Calculations on Si5C3 (space group R3m) (uniaxial strain ε = +1% along [0001]) with Tersoff (force field) yield a volume per atom of 12.1 A^3/atom.

Calculations on ordered RbGaBr2.5Cl0.5 (space group P1) with LDA yield a calculated energy gap of 2.96 eV.

Calculations on GaSn2Zr (space group I4/mmm) with HSE06 yield an E_f of -0.23 eV per atom.

With HSE06, we obtain for AlGa2BAs4 (space group I-42m) (using the Ga2AlBP4 cell parameters) a calculated energy gap of 1.41 eV.

Calculations on TlF (space group P4/nmm) (at 1.5 GPa) with vdW-DF3-opt2 yield a volume per atom of 20.0 A^3/atom. As measured, TlF (P4/nmm) at ambient pressure has a volume of 21.91 Å³/atom (diffraction).

With BEEF-vdW, we obtain for ordered Cs0.5Rb1.5FeO2 (space group Amm2) a maximum local spin moment of 3.261 Bohr magnetons.

Calculations on Po3SeS5 (space group P1) with optB86b-vdW yield a hole effective mass (harmonic mean over directions) of 0.297 m0.

With PET-OMAD-S (machine-learned potential), we obtain for BaAgP (space group P63/mmc) an average lattice thermal conductivity at 300 K of 3.063 W m-1 K-1, a phonon thermal conductivity perpendicular to the c-axis at 300 K of 3.124 W m-1 K-1, a lattice thermal conductivity parallel to c (300 K) of 2.942 W m-1 K-1 and a lattice thermal conductivity (κ_xx + κ_yy + κ_zz)/3 at 300 K with one isotope per element of 3.093 W m-1 K-1.

With MS-B86bl, we obtain for SnGaZr4C2 (space group P-6m2) a mean density of states in a window of roughly ±0.2 eV centred on E_F of 0.293 states/eV per atom.

Calculations on CuSrSeF (space group P4/nmm) (uniaxial strain ε = +1% along [110]) with HISS yield a calculated energy gap of 2.94 eV. As measured, CuSrSeF (P4/nmm) has a band gap of 2.8 eV (film, UV-vis-NIR optical transmission).

With PBEsol, we obtain for Ga2Cu4Y (space group I4/mmm) (remark: without LO-TO splitting) a highest-frequency Γ mode without LO–TO splitting of 294 cm-1.

Calculations on LiK2Sb (space group F-43m) with PBEsol yield a lowest optical phonon frequency at Γ (imaginary shown as negative) of 92.65 cm-1 and a signed birefringence (n_ε − n_ω) of 0.000.

With r2SCAN, we obtain for 4H-SiC (space group P63mc) ((10-10) plane strained biaxially by -1%) a lowest optical phonon frequency at Γ (imaginary shown as negative) of 199.4 cm-1, an average lattice thermal conductivity at 300 K of 450.8 W m-1 K-1, a phonon thermal conductivity perpendicular to the c-axis at 300 K of 479.8 W m-1 K-1, a lattice thermal conductivity parallel to c (300 K) of 392.8 W m-1 K-1 and a lattice thermal conductivity (κ_xx + κ_yy + κ_zz)/3 at 300 K with one isotope per element of 512.4 W m-1 K-1. Experimentally, SiC (4H, P63mc) has a thermal conductivity of 4.8 W/(cm K) (single crystal, 5e+15 carriers per cm³, in the basal plane, 298 K, n-type, steady-state temperature difference). Experimentally, unstrained SiC (4H, P63mc) has a thermal conductivity of 4.9 W/(cm K) (298 K, high purity) and a thermal conductivity of 324 W/(m K) (single crystal, along c, 300 K, semi-insulating).

With DSH, we obtain for C2H6Zn (space group P21/c) (at 1 GPa) a calculated energy gap of 7.01 eV.

Calculations on MgCN2 (space group R-3m) with HSE06 yield a unit-cell parameter a of 3.275 Å, a lattice constant c of 14.09 Å, a crystal density of 2.448 g/cc and an average distance from each atom to its closest neighbor of 1.465 Å. In the lab, MgCN2 (R-3m) shows a = 3.273, c = 14.128 Å (powder X-ray diffraction).

Calculations on WTiO4 (space group Imm2) with optB86b-vdW yield a calculated energy gap of 0.00 eV.